Simulation summary

According to PBE0, Ba31O30(OH)Br [I4mm] has a volume of 21.4 Å3/atom. At the r2SCAN level, LiMg₂Hf₄B₁₂H [R3m] shows a volume of 9.9 Å3/atom. At the r2SCAN level, AlGe8 [C2/m] shows a volume of 22.7 Å3/atom. Experiment gives LiSrAs (Pnma) a volume of 23.13 Å³/atom (295 K, diffraction). According to r2SCAN, LiSrAs [Pnma] has a volume of 23.2 Å3/atom. At the r2SCAN level, Hf₂TlB₃ [P6̄m2] shows a volume of 13.3 Å3/atom. At the r2SCAN level, SrN₂ [I4/mmm] shows a volume of 15.4 Å3/atom. At the r2SCAN level, Be₄ThN₄ [I422] shows a volume of 11.1 Å3/atom. According to r2SCAN, Tc₈NiPd [Amm2] has a volume of 13.9 Å3/atom. At the r2SCAN level, ZnGeF₆ [R3̄] shows a volume of 11.8 Å3/atom. According to r2SCAN+rVV10, CuBS₂ [Pca2₁] has a volume of 14.0 Å3/atom. According to r2SCAN, Si₂B₂O₇ [P2₁/c] has a volume of 7.4 Å3/atom. According to r2SCAN, AgIn₂PN₄ [Pmn2₁] has a volume of 13.2 Å3/atom. At the r2SCAN+rVV10 level, LaInSb [P4/nmm] shows a volume of 32.4 Å3/atom. At the r2SCAN+rVV10 level, CsGaSb2 [P42/mnm] shows a volume of 35.9 Å3/atom. According to B3LYP, Sr₁₃LuCu₂₇PdO₂₈ [P1] has a volume of 15.7 Å3/atom. At the r2SCAN level, NiAlSi [P3m1] shows a volume of 13.8 Å3/atom. According to r2SCAN, La₂CdAs₂P₂ [C222] has a volume of 25.0 Å3/atom. According to r2SCAN, BaCuSi [Pnma] has a volume of 26.4 Å3/atom. At the r2SCAN level, Pd₁₅Te₄ [P2₁3] (spin polarisation off) shows a volume of 16.6 Å3/atom. At the r2SCAN+rVV10 level, Al₃IrS₆ [Cc] shows a volume of 18.0 Å3/atom. At the r2SCAN+rVV10 level, Cu₄Te₂SeS [I4̄2m] shows a volume of 21.2 Å3/atom. According to r2SCAN, Ca₃LaH₉ [Cm] has a volume of 12.8 Å3/atom. According to r2SCAN, Pd₂₇Te₅ [F4̄3m] has a volume of 16.1 Å3/atom. At the r2SCAN level, PdAu2Se [Cmcm] shows a volume of 18.5 Å3/atom.